Formula; Symmetry; Theory; Remark; Cell volume per atom [Å³/atom]; experiment
Ca₂AgN; No. 63; PET-OMAD-S (machine-learned potential); -; 20; -
Ag₂SiTe₃; No. 8; PET-OMat-S (machine-learned potential); -; 31; -
Mn₅Co₂; No. 15; DFT-PBEsol; -; 10; -
MnFe₅Ni; No. 107; DFT-PBEsol; doubtful; 11; -
CdZnSi₂As₄; No. 82; vdW-DF3-opt2; -; 23; -
TiTaSi; No. 139; SG4; -; 16; -
Al₂V₂O₇; No. 15; DFT-PBEsol; -; 11; -
RbKOsO2F4; Cm; DFT-PBEsol; doubtful: two programs disagree under PBEsol; 15; -
potassium nitrite (KNO₂); No. 14; MACE-MPA-0 (machine-learned potential); -; 19; KNO2 (Cm): volume = 18.41 Å³/atom (diffraction)
FeAg₆Cu₂; No. 69; EAM (force field); -; 16; -
NbV₇B₈; No. 5; DFT-r2SCAN; -; 9; -
Hf₃TiNi₂Si₄; No. 38; HISS; -; 15; -